First-principles data

Formula	Symmetry	Case	Functional	Remark	Volume [Å³ per atom]	experiment
MoCoSi	P4/nmm	-	DFT-HSE06	-	12.3	-
AlSBr	P2₁/m	-	r2SCAN+D3(BJ)	-	26.5	-
LaLuO3	Pnma	-1.2% biaxial strain in the (100) plane	DFT-r2SCAN	-	14.5	-
C₁₆H₁₆N₂Se₄	P1̄	-	r2SCAN+D3(BJ)	-	11.1	-
La₄Ir₃Zn	Pmm2	uniaxial [100] strain of +4.5%	DFT-r2SCAN	-	25.0	-
SrCaIrPtSn4	Amm2	-1% biaxial strain in the (001) plane	DFT-HSE06	-	23.1	-
CrCoPd₆	P4/mmm	-	HSE03	not the ground state; doubtful	14.9	-
Ca2CrO4	I4/mmm	-	DFT-r2SCAN	-	11.7	-
MgO	R3m	-	DFT-PBEsol	-	11.9	MgO (Fm-3m): volume 9.34 Å³/atom (296 K, diffraction)
Fe₂CoAlC	P4/mmm	-	DFT-PBEsol	-	10.1	-
Ta3NbW2Ag2	Pmm2	at 6 GPa	DFT-PBEsol	-	16.5	-
Sn4GeSSe9	Cm	-	r2SCAN+D3(BJ)	-	25.3	-
SiO₂	I4₁/amd	-	BKS (force field)	-	8.2	SiO2 (P3221): volume 12.55 Å³/atom (diffraction)
Pb₃Cd₂Se₅	R3̄m	uniaxial [112̄0] strain of -1%	DFT-HSE06	-	26.5	-
Si₂S₃Se	P1	ordered variant in P1	r2SCAN+D3(BJ)	-	25.3	-
InAl₂C	P6₃/mmc	P = 6 GPa	optB88-vdW	-	14.6	-
PbZnSSe	P2/m	-	DFT-PBEsol	-	22.5	-
CBr₄N₂S₃	Pna2₁	-	rVV10	-	23.7	-
V₆Ni₃Pt	Amm2	P = 12 GPa	DFT-r2SCAN	-	11.9	-
Lu₂Pb₂O₇	Fd3̄m	P = 4 GPa	DFT-PBEsol	-	13.1	-
Mg₅NiIn	P4/mmm	-	PET-OMat-S (machine-learned potential)	-	20.8	-
PdNiSn	P6̄2m	-	DFT-HSE06	-	15.5	-
RaAgSF	P4/nmm	uniaxial [001] strain of -1.5%	DFT-r2SCAN	-	22.3	-
FeBi₂O₆	Pnnm	-	DFT-r2SCAN	-	14.4	-
InGaBi₂	R3m	-	DFT-r2SCAN	-	35.3	-
MgZnO2	Cm	-	DFT-PBEsol	-	11.9	-
P₈Te₉	R3̄m	-	r2SCAN+D3(BJ)	-	24.1	-
Pb₂Zn₂SSe₃	Cm	-	SCAN+rVV10	-	24.2	-
Sc₄PSeS₂	P2/m	(100) biaxial strain, ε = +2%	PET-OMat-S (machine-learned potential)	-	19.2	-
InAlS₂Se	Cmc2₁	-	HSE06+D3	-	23.6	-
SnGe₅Si₂	Pmm2	-	DFT-PBEsol	-	23.5	-
Hf2PtNiGe2	R3m	-	DFT-PBEsol	-	17.6	-